Simulation summary

We ran PET-OMat-S (machine-learned potential) on PtIr2CuAl4 in P4mm and found that its atomic volume is 14 Å³/atom. We ran PBEsol on LaYS2 in P4/mmm and found that its B0 is 95 GPa. When Sc2Rh4Cu2B in I4/mmm is calculated with r2SCAN, the density of electronic states g(E) within roughly 0.2 eV on either side of the Fermi level is 0.252 states/eV per atom. When In4GaP5 in I-4 (-1.5% uniaxial strain along [100]) is calculated with HSE06, the computed band-gap energy is 1.5 eV. As measured, unstrained Ga0.2In0.8P (alloy, F-43m) has a band gap of 1.54 eV (single crystal, 300 K, direct, absorption). When Be4IrIn in F-43m is calculated with PBEsol, the atomic volume is 11 Å³/atom. We ran PBEsol on chalcopyrite MgGeP2 (+2% biaxial strain in (100), no Poisson relaxation) and found that its E_strain is 7.845 meV/atom and its mean in-plane stress (negative in compression) is 2.750 GPa. We ran MS0 on NaCaP in F-43m (remark: doubtful) and found that its directionally averaged hole effective mass (harmonic mean) is 3.337 m_e. When K2BaSrI6 in R3 (-1% biaxial strain in the (0001) plane) is calculated with HSE06+BSE, the n(589 nm) with excitonic effects is 2.001. When Sr2LiSi in Amm2 (cell parameters taken from Sr2CuSi) is calculated with r2SCAN, the average nearest-neighbour interatomic distance is 2.767 Å and the avg. NN distance at the Li site (2 neighbors) is 2.411 Å. We ran TM on AgZrTa in Cmme (remark: doubtful: it includes the strain energy of another functional's geometry) and found that its formation energy from the elements is 0.1 eV atom⁻¹. When KNa2TlBrCl3 in Pm (-3% isotropic strain within the (001) plane) is calculated with CAM-B3LYP, the min. optical phonon freq. at Γ (imag. as negative) is 47.73 cm⁻¹. We ran HSE06+D3(BJ) on Nb2CSeTe in Cm and found that its computed band-gap energy is 0.0 eV. When K2BaMgP2 in P-4m2 is calculated with r2SCAN, the formation energy from the elements is -0.6 eV atom⁻¹. We ran rVV10 on TiMoTaSe6 in P3m1 (remark: without LO-TO splitting) and found that its top zone-centre optical mode is 309 cm⁻¹. We ran LDA on MoP in P-6m2 (remark: without LO-TO splitting) and found that its top zone-centre optical mode is 418 cm⁻¹. When it is measured, the highest zone-centre phonon is 409 cm⁻¹ (single crystal, Raman at room temperature). When beta-MoB in Cmcm is calculated with HSEsol, the min. optical phonon freq. at Γ (imag. as negative) is 212.9 cm⁻¹.